First-principles data

[HSE06@PBE] cubic potassium tantalate, -4.5% [001] uniaxial strain: computed lowest direct band-gap energy E_dir = 4.522 eV; vs measured: unstrained KTaO3 (Pm-3m): smallest direct gap = 4.35 eV (single crystal, spectroscopic ellipsometry)
[GW (G0W0 from PBE)] beta-silicon carbide: computed lowest direct band-gap energy E_dir = 5.621 eV; vs measured: smallest direct gap = 6.0 eV (3C, 298 K)
[r2SCAN] MgCdS2 [R3m]: computed lowest direct band-gap energy E_dir = 2.472 eV
[HSE06@PBE] cristobalite-type BPO4 [I-4], +0.5% biaxial strain in the (110) plane: computed lowest direct band-gap energy E_dir = 9.724 eV
[WC] beta-cristobalite silica [#122], uniaxial ε_[001] = +2%, ε⊥ = 0: computed lowest direct band-gap energy E_dir = 5.846 eV; vs measured: unstrained SiO2 (P42/mnm): optical gap = 8.75 eV (single crystal, 290 K, optical absorption threshold)
[HSE06@PBE] GaBP2 [P3m1]: computed lowest direct band-gap energy E_dir = 1.851 eV
[HSE06@PBE] silver aluminum sulfide [#156], -0.75% [0001] uniaxial strain: computed lowest direct band-gap energy E_dir = 3.094 eV; vs measured: unstrained AgAlS2 (I-42d): band gap = 3.13 eV (single crystal, room-temperature gap)
[HSE06@PBE] MgZnO₂ [#156], +1% (0001) biaxial strain: computed lowest direct band-gap energy E_dir = 3.584 eV; vs measured: MgZnO2 (alloy, P63mc): band gap = 4.5 eV (film)